indium monochloride (space group Cmcm)
functional: DFT-LDA
calculated band gap: 0.77 eV

fcc titanium
functional: MS2
electronic density of states at the Fermi level N(EF): 1.543 states/eV per atom
mean carrier speed at the Fermi energy: 3.484 10⁵ m/s
total energy with respect to the P6/mmm structure: 63.34 meV atom⁻¹

HfTiV2O8 (space group Imm2), +1.6% biaxial strain in the (001) plane, other dimensions held
functional: DFT (PBE)
calculated band gap: 0.00 eV

NbMoN₂ (space group Pmm2)
functional: DFT (PBE)
remark: without LO-TO splitting
highest-frequency Γ mode without LO–TO splitting: 586 1/cm

LiAgGeO₃ (space group Pmm2)
functional: DFT (PBE)
ΔEf: -1.32 eV/atom

Li₂P₃ (space group C2/m)
functional: PBE+D3(BJ)
ΔEf: -0.35 eV/atom

Cs2BaV4O12 (space group P4/mmm)
functional: DFT (r2SCAN)
harmonic average of the effective mass of holes over crystal directions: 2.932 m_e

PbZrSe2Te, sheet
functional: DFT (r2SCAN)
remark: doubtful
E_vac − E_CBM: 6.20 eV

KLiTa₂O₆ (space group R3), biaxially strained by +1.5% in the (0001) plane, cell otherwise fixed
functional: DFT (PBEsol)
remark: doubtful
maximum distance from O to its first-shell neighbors: 2.096 Å

AlB2N3 (space group C2/m), at 1.5 GPa
functional: DFT-LDA
calculated band gap: 2.63 eV

zinc metasilicate (space group R32), ε_[0001] = -1%, uniaxial
functional: DFT (PBEsol)
volume: 8.9 Å^3/atom
measured: unstrained ZnSiO3 (C2/c): volume 11.05 Å³/atom (diffraction)

ErNi₄Au (space group F4̄3m)
functional: MACE-MPA-0 (machine-learned potential)
ΔEf: -0.40 eV/atom

TaSbO₅ (space group Pm)
functional: BLYP
CBM effective mass: 0.45 m_e

trigonal tellurium, ε_[11̄00] = +2%, uniaxial
functional: PBE+D3(BJ)
volume: 32.2 Å^3/atom
measured: unstrained Te (P3221): volume 33.77 Å³/atom (diffraction)

NaLiTaNbO₆ (space group R3)
functional: SevenNet-l3i5+D3(BJ) (machine-learned potential)
lowest zone-center optical phonon frequency (negative if imaginary): 123.2 1/cm

HfNb4N5 (space group Immm), at 5 GPa
functional: DFT (PBEsol)
a-axis length: 3.083 Å
unit cell dimension b: 4.343 Å
unit-cell parameter c: 15.73 Å
crystallographic density Dx: 9.777 g/cm^3
⟨dNN⟩: 2.171 Å
min. Hf–1NN distance: 2.163 Å

ordered Zr₀.₅Ti₀.₅Ge (space group Pmma)
functional: DFT (PBE)
density of states N(E) averaged over approximately EF ± 0.2 eV: 0.488 states/eV per atom

2H-copper indium oxide (space group P6₃/mmc), under an applied pressure of 8 GPa
functional: PET-OMAD-S (machine-learned potential)
enthalpy difference with respect to the P4mm structure: -304.9 meV atom⁻¹

yttrium orthochromite (space group Pm3̄m)
functional: DFT (r2SCAN)
remark: not the ground state
largest atomic spin magnetic moment: 2.677 Bohr magnetons
measured: YCrO3 (orthorhombic perovskite, Pnma): ordered moment 2.45 μB (for Cr, 12 K, neutron powder diffraction)

Fe₂PbSb₃O₈ (space group Ama2)
functional: PBE+U
largest atomic spin magnetic moment: 4.300 Bohr magnetons

Ti₂Nb₃CrN₆ (space group P3m1), ε_[112̄0] = +2%, uniaxial
functional: DFT (r2SCAN)
net magnetization: 0.20 μB/atom

wurtzite cadmium(II) telluride
functional: PBE+D3(BJ)
calculated band gap: 0.78 eV
measured: CdTe (P63mc): band gap 1.47 eV (film, UV-Vis absorption)

Ni₂Cu₉Ga₂Sb (space group Amm2)
functional: DFT (PBE)
a-axis length: 4.244 Å
unit cell dimension b: 18.48 Å
unit-cell parameter c: 4.617 Å

HfZr₂TiO₈ (space group Amm2)
functional: MACE-MPA-0 (machine-learned potential)
ΔEf: -3.40 eV/atom